Calculated properties

| formula | space group | case | theory | calculated band gap [eV] | experiment |
|---|---|---|---|---|---|
| BaCaZr2O6 | P4/mmm | on the lattice of SrCaZr2O6 | SCAN | 3.8 | - |
| ordered WSe$_{1.5}$Te$_{0.5}$ | - | atomically thin sheet, +0.8% biaxial strain in its plane | DFT-PBE | 1.3 | - |
| BaCaNb2O6 | P4/mmm | - | DFT-HSE06 | 0.0 | - |
| Li$_{4}$GeS$_{3}$O | Cmc2$_{1}$, #36 | - | DFT-r2SCAN | 2.2 | - |
| CoAg intermetallic | P$\bar{3}$m1, #164 | - | LAK | 0.0 | - |
| GePb$_{2}$O$_{6}$ | C222, #21 | - | DFT-r2SCAN | 1.0 | - |
| AlSb | F-43m | - | DFT-HSE06 | 1.9 | band gap = 1.6 eV |
| AuGaSTe | R3m | at 1 GPa | PBE+D3(BJ) | 0.0 | - |
| BiSbTe$_{3}$ | R3m, #160 | -1.5% biaxial strain in the (0001) plane | DFT-HSE06 | 0.4 | - |
| In2GaAlO6 | P-6m2 | +1% uniaxial strain along [0001] | HSE06@PBE | 3.2 | - |
| ordered In$_{0.4}$Ga$_{0.6}$P | R3m, #160 | - | DFT (LDA) | 0.7 | In0.4Ga0.6P (alloy, F-43m): band gap = 1.85 eV (approximate; 30-35 nm film made by In ion implantation of GaP(111) and annealing) |
| ZnGe$_{2}$HfO$_{5}$ | P3m1, #156 | - | LAK | 0.6 | - |